First-principles data

[DFT-PBEsol] Al3V2As3 (#155): volume per atom = 15.3 Å³ per atom
[DFT-PBEsol] SrMgFeH6 (#216): volume per atom = 9.1 Å³ per atom
[PBE+U] SrGdAgGe3 (Fddd): volume per atom = 23.8 Å³ per atom
[DFT-r2SCAN] Ta3Si5 (#123), at p = 15 GPa: volume per atom = 13.8 Å³ per atom
[EAM (force field)] CoCu2Al (P3m1), at 10 GPa: volume per atom = 11.6 Å³ per atom
[DFT-PBEsol] Hf2VNbN4 (#187): volume per atom = 10.4 Å³ per atom
[PBE+D3(BJ)] α-TiNBr, -0.75% equibiaxial strain in (001): volume per atom = 17.9 Å³ per atom; vs observed: unstrained TiNBr (Pmmn): volume 18.26 Å³/atom (diffraction)
[PET-OMat-S+D3(BJ) (machine-learned potential)] La2LuAl3O9 (#65), at p = 1.5 GPa: volume per atom = 10.4 Å³ per atom
[DFT-PBEsol] Cd2Zn6S7Se (#156), +0.8% equibiaxial strain in (0001): volume per atom = 21.1 Å³ per atom
[DFT-PBEsol] Zr2HfO6 (#139), at p = 6 GPa: volume per atom = 10.5 Å³ per atom
[DFT-PBE] Al3P2As (#119): volume per atom = 21.7 Å³ per atom
[PET-MAD-S 1.6 (machine-learned potential)] Sc2AlN3 (#15), +0.5% equibiaxial strain in (100): volume per atom = 10.4 Å³ per atom
[DFT-PBEsol] Ge3Si8C (#8), -1.5% strain applied along the [100] axis: volume per atom = 19.6 Å³ per atom
[PET-OMat-S (machine-learned potential)] HfZrTaN3 (#164): volume per atom = 11.5 Å³ per atom
[RPBE] TaAg (Cmmm): volume per atom = 18.3 Å³ per atom
[PBE+rVV10L] gamma-MoC (#187): volume per atom = 10.3 Å³ per atom
[PET-MAD-S 1.6 (machine-learned potential)] ordered GaAs0.5P0.5 (#156): volume per atom = 21.5 Å³ per atom
[PET-OMat-S (machine-learned potential)] chalcopyrite AgGaS2, +1% equibiaxial strain in (001): volume per atom = 22.2 Å³ per atom; vs observed: unstrained AgGaS2 (I-42d): volume 21.30 Å³/atom (diffraction)
[rev-vdW-DF2] Cd2Si2Sb3I3 (#8): volume per atom = 29.5 Å³ per atom
[optB88-vdW] WSeTe (#6): volume per atom = 24.7 Å³ per atom
[DFT-r2SCAN] Zn3CdS2SeTe (#8), +0.5% equibiaxial strain in (001): volume per atom = 24.1 Å³ per atom
[DFT-PBEsol] B2 MgY (Pm-3m): volume per atom = 26.5 Å³ per atom; vs observed: volume 27.65 Å³/atom (diffraction)
[PET-MAD-S 1.6+D3(BJ) (machine-learned potential)] ordered Hg0.25Zn0.75S (#156): volume per atom = 20.7 Å³ per atom
[DFT-r2SCAN] PdNiGeSi (#6), at p = 6 GPa: volume per atom = 13.6 Å³ per atom